Simulation summary

tetragonal CdK2GeSe4 (I-4)
functional: PET-OMat-S (machine-learned potential)
remark: without LO-TO splitting
highest-frequency Γ mode without LO–TO splitting: 257 cm⁻¹

monoclinic Pt3S2Se2Te2 (C2/m)
functional: optB88-vdW
density of states within about 0.4 eV of the Fermi energy: 0.261 states/eV per atom

Zr2HfS6, nanosheet
functional: MS1
electron affinity: 5.09 eV

monoclinic HgSn3Zn2Mg2Te8 (C2)
functional: DFT-PBEsol
heat of formation: -0.25 eV/atom

cubic CoKRb2H6 (Fm-3m)
functional: DD-r²SCANH
calculated widest gap in the density of states around EF: 6.569 eV
calculated highest occupied to lowest unoccupied eigenvalue gap: 6.569 eV

trigonal Ni2SnSe3 (P-3m1), (0001) surface plane, 10.1-Å-thick slab
functional: DFT-PBEsol
surface energy: 0.32 J/m²

orthorhombic Cr7MnW4Ge2Si2 (Fmm2)
functional: DFT-r2SCAN
ρ: 10.69 g/cm^3
mean nearest-neighbor separation: 2.562 Å
lattice parameter a: 8.716 Å
b-axis lattice constant: 8.720 Å
cell parameter along the c axis: 11.09 Å
mean separation ⟨d⟩ between manganese and its 14 closest neighbors: 2.756 Å

trigonal antimony tritelluride (P-3m1), nanosheet, 2L
functional: r²SCAN+D3(BJ)
electron affinity: 4.19 eV

monoclinic Al2NiPtCo4 (C2/m), neutral Co antisite on the Al site (Co_Al), vs. pure elements, 32 atoms/cell
functional: DFT-PBEsol
formation energy: 1.19 eV

Ca2Mg3Ag (P63/mmc), Pb substituting for Ag, 1 in 6
functional: DFT-r2SCAN
density of states within about 0.4 eV of the Fermi energy: 0.556 states/eV per atom

BaZnSe2 (Pnma), (001) surface, 15.2 Å film
functional: DFT-r2SCAN
VBM depth below vacuum: 5.11 eV

dreyerite (bismuth orthovanadate), Al at the Bi position, 1 out of 6
functional: DFT-r2SCAN
calculated widest gap in the density of states around EF: 2.896 eV
calculated highest occupied to lowest unoccupied eigenvalue gap: 2.896 eV

hexagonal RuY3Ba (P6_3/mmc), (10-10) surface plane, 20.2-Å-thick slab
functional: r²SCAN+rVV10+SOC
density of states within about 0.2 eV of the Fermi energy: 1.115 states/eV per atom

Pd2Cu7 (P-31m)
functional: MEAM (force field)
bulk elastic modulus: 155 GPa

rhombohedral CuAgF6 (R-3)
functional: DFT-r2SCAN
heat of formation: -1.41 eV/atom

orthorhombic Zn3Hg2S2Te3 (Imm2)
functional: DFT-r2SCAN
lattice parameter a: 4.229 Å
b-axis lattice constant: 4.266 Å
cell parameter along the c axis: 30.22 Å
ρ: 6.361 g/cm^3
mean nearest-neighbor separation: 2.556 Å
minimum interatomic distance: 2.416 Å

rhombohedral AlYCO (R-3m), neutral Al monovacancy (V_Al), 32-atom supercell
functional: DFT-r2SCAN
largest atomic shift in the host crystal: 0.294 Å

monoclinic dilead trioxide (P2_1/c), (001) surface plane, 10.8-Å-thick slab
functional: r²SCAN+rVV10
electron affinity: 4.51 eV

tetragonal PdRhTi4 (P4/mmm), (110) surface plane, 8.6-Å-thick slab
functional: DFT-r2SCAN
work function Φ: 4.15 eV

Co2NiB (I-4)
functional: PET-OMat-S (machine-learned potential)
frequency of the lowest Γ-point optical mode (negative values denote imaginary frequencies): 69.80 cm⁻¹

ecandrewsite (zinc metatitanate)
functional: r²SCAN+D3(BJ)-ATM
heat of formation: -2.68 eV/atom
measured: formation enthalpy -309.1 kcal/mol (298 K)

stannite Cu2ZnGeS4 (I-42m), Sn substituting for S, 1 in 16
functional: MACE-MPA-0 (machine-learned potential)
energy of substitution: 1.97 eV

MnPdTe (R3m), Mg substituting for Mn, 1 in 8
functional: DFT-PBEsol
density of states within about 0.4 eV of the Fermi energy: 0.264 states/eV per atom
spin polarization P close to the Fermi level: -13.62 %
total magnetic moment per cell: 4.914 Bohr magnetons
highest spin moment of any atom: 4.198 Bohr magnetons

Ta2W3S8Se2 (P1), Sb substituting for Ta (site 2 of 2), 1 in 4
functional: N12
remark: doubtful: the average over energy may be far from the value at the Fermi level itself, and can even change the other way
density of states within about 0.4 eV of the Fermi energy: 0.271 states/eV per atom

rhombohedral SiSbTe3 (R-3), nanosheet, 4L
functional: HSE06+D3
calculated direct gap Eg,dir: 1.202 eV
measured: bulk SiSbTe3 (R-3): band gap 0.6 eV (powder, optical absorption edge)

In2GaPAs2 (P1), S substituting for P, 1 in 6
functional: DFT-PBEsol
remark: doubtful
energy of substitution: -0.03 eV

trigonal AlIn3N3As (P3m1), neutral N monovacancy (V_N) (site 3 of 3), 32-atom supercell
functional: r²SCAN-L
density of states within about 0.4 eV of the Fermi energy: 0.129 states/eV per atom

DyPd2Pb (Fm-3m)
functional: PBEsol+U
remark: doubtful: the run may have ended in a false, metastable or unconverged electronic or spin state
density of states within about 0.4 eV of the Fermi energy: 1.286 states/eV per atom
spin polarization P close to the Fermi level: -61.25 %
highest spin moment of any atom: 4.373 Bohr magnetons

Sc4Pd2Ag (R-3m), (0001) surface, 7.4 Å film
functional: DFT-PBEsol
work function Φ: 2.79 eV

orthorhombic WYN3 (Ama2), (010) surface plane, 7.2-Å-thick slab
functional: vdW-DF-C09
VBM depth below vacuum: 4.59 eV

tetragonal VY2AsO8 (I-4m2)
functional: mBEEF
average volume per atom: 13.4 Å³/atom

orthorhombic ditantalum silicide (Pnma), Ti at the Ta position (Ti_Ta) (10-fold site), sublattice concentration 1/16
functional: DFT-r2SCAN
density of states within about 0.4 eV of the Fermi energy: 0.320 states/eV per atom